First-principles data

| Formula | Space group | System | experimental value | Functional | Result |
|---|---|---|---|---|---|
| ZnGa2GeO6 | P-3m1 | - | - | r²SCAN+D3(BJ) | lowest zone-centre optic mode frequency (negative when imaginary) 43.46 1/cm |
| SrBi2O6 | P-31m | - | optical gap 2.0 eV (diffuse reflectance) | mBJ | calculated bandgap 2.72 eV |
| KNa₂AsS₄ | I4̄2m | - | - | PET-MAD-S 1.6 (machine-learned potential) | C11 49.92 GPa; C12 16.76 GPa; C13 15.86 GPa; C33 29.17 GPa; C44 7.87 GPa |
| Be2Mg2Se3Te | R3m | - | - | r2SCAN | static εr 8.6 |
| TaSe₂ | R3̄m | applied [11̄00]–[112̄0] shear of +1.12% | unstrained TaSe2 (2H, P63/mmc): band gap 0 eV (a metal, no gap) | HSE06+D3(BJ) | calculated bandgap 0.00 eV |
| CsNO3 | Pmmn | -1% biaxial strain in the (100) plane | unstrained CsNO3 (P31): volume 18.00 Å³/atom (diffraction) | SOGGA | atomic volume 16.9 Å3/atom |
| Ta₂Si | I4/mcm | uniaxially strained by -1.2% along [100] | - | HSE06 | atomic volume 15.9 Å3/atom |
| Mg₄AgAl | I422 | - | - | BLYP+SOC | DOS near EF (about ±0.2 eV) 0.436 states/eV per atom |